Calculated properties

With HSEsol, we obtain for a (11-20)-oriented ordered HgS0.5Se0.5 surface (space group P3m1, trigonal) (8.5 Å thick film) an EA of 4.57 eV.
With r²SCAN+rVV10, we obtain for Sb on the Ge site in MoGeSi (space group I4mm, tetragonal) (on 1 of 9 sublattice sites) (remark: doubtful: it includes the strain energy of another functional's geometry) a substitutional energy of 1.34 eV.
Calculations on a (100)-oriented lithium thiophosphate surface (space group I-42m, tetragonal) (8.4 Å thick film) with DFT (LDA) yield a calculated band-gap energy of 1.81 eV.
With DFT (LDA), we obtain for ZrSSe (space group P3m1, trigonal) an average volume per atom of 22.4 Å^3/atom.
Calculations on a neutral P self-interstitial in cadmium diphosphide (space group Pna21, orthorhombic) (24-site supercell) with DFT-PBE (remark: doubtful) yield a total spin moment per cell of 0.332 μ_B and a max. atomic spin moment ms of 0.060 μ_B.
With DFT-PBEsol, we obtain for half-Heusler VFeSb an average volume per atom of 15.6 Å^3/atom.
Calculations on the (100) surface of Co2NiAl (space group I4/mmm) (3.5 Å film) with DFT-PBEsol yield an average DOS within approximately ±0.2 eV of the Fermi level of 1.044 states/eV per atom, a spin polarisation near the Fermi level of -55.43 % and a max. atomic spin moment ms of 1.466 μ_B.
Calculations on a (001)-oriented ZrNb surface (space group P21/m, monoclinic) (22.6 Å thick film) with DFT-PBE yield a calculated band-gap energy of 0.00 eV.
With DFT (r2SCAN), we obtain for a neutral vacancy on the Te sublattice (site 4 of 4) in ordered MoS0.5Se0.5Te (space group Cm, monoclinic) (24-atom host supercell, chemical potentials taken from the elemental phases) (remark: doubtful: it includes the strain energy of another functional's geometry) a formation energy of 2.85 eV.
Calculations on Cu3Al4 (space group C2/m, monoclinic) with PET-MAD-S 1.6 (machine-learned potential) yield an isotropic shear modulus μ (Hill approximation) of 37.93 GPa and a polycrystalline Young's modulus (Hill) of 101.6 GPa.
Calculations on SrLiFeO3 (space group P2/m, monoclinic) with HSEsol yield a max. atomic spin moment ms of 2.767 μ_B.
Calculations on ordered Sn0.2Si0.8 (space group R3m, rhombohedral) with hybrid DFT (HSE06) yield a calculated largest spacing between adjacent energy levels near the Fermi level of 0.623 eV and a calculated highest occupied to lowest unoccupied eigenvalue gap of 0.623 eV.
With PET-OMat-S (machine-learned potential), we obtain for ThCr2Si2-type ScCo2Si2 an average volume per atom of 13.7 Å^3/atom.
Calculations on Cl substituting for O in HfGeO4 (space group I41/a) (1 in 16) with DFT-PBE (remark: doubtful: it includes the strain energy of another functional's geometry) yield a substitutional energy of 5.40 eV.
With DFT-PBEsol, we obtain for neutral Cu at an interstitial site in PbSi3C4 (space group Pmm2, orthorhombic) (32-atom host supercell, chemical potentials taken from the elemental phases) a formation energy of 4.21 eV.
Calculations on Mn2PtNi9 (space group Cmmm) with SevenNet-0 (machine-learned potential) yield an incompressibility of 192 GPa.
Calculations on Zr on the Y site (next to 1 Co) in Y2CoAgBi2 (space group R3m, rhombohedral) (on 1 of 8 sublattice sites) with DFT-PBEsol yield a substitutional energy of 1.21 eV.
With MACE-MPA-0+D3(BJ) (machine-learned potential), we obtain for InGaO3 (space group R3c, rhombohedral) an isotropic shear modulus μ (Hill approximation) of 74.80 GPa, a polycrystalline Young's modulus (Hill) of 195.8 GPa, a single-crystal elastic constant C11 of 308.6 GPa, a single-crystal elastic constant C12 of 151.4 GPa, a single-crystal elastic constant C13 of 103.0 GPa and a single-crystal elastic constant C33 of 235.2 GPa.
Calculations on a (111)-oriented CuAl3 surface (space group Pm-3m, cubic) (11.2 Å thick film) with DFT-PBE yield an average DOS within approximately ±0.2 eV of the Fermi level of 0.380 states/eV per atom.
Experimentally, CrAu4 (I4/m) has an ordered moment of 3.2 μB (Au4X structure, for Cr, literature magnetic measurement). Calculations on CrAu4 (space group I4/m) with DFT-PBE yield an average DOS within approximately ±0.2 eV of the Fermi level of 0.495 states/eV per atom, a spin polarisation near the Fermi level of 27.04 % and a max. atomic spin moment ms of 3.348 μ_B.
With DFT-PBEsol, we obtain for the (100) surface of Co3Pd4 (space group C2/m) (5.2 Å film) a magnetic moment of 1.06 Bohr magnetons per atom.
When TaNO (P21/c) is measured, the smallest direct gap is 2.67 eV (powder, optical). With PBE0@PBE, we obtain for β-TaNO (space group P21/c) a calculated Eg^dir of 4.186 eV.
With DFT-PBEsol, we obtain for TiSiN2O (space group Cc, monoclinic) a calculated band-gap energy of 2.51 eV.
With r²SCAN+rVV10, we obtain for Pb3Sn3S3Te2Se (space group Cm) (remark: doubtful) a reciprocal of the direction-averaged inverse hole effective mass of 0.113 m0.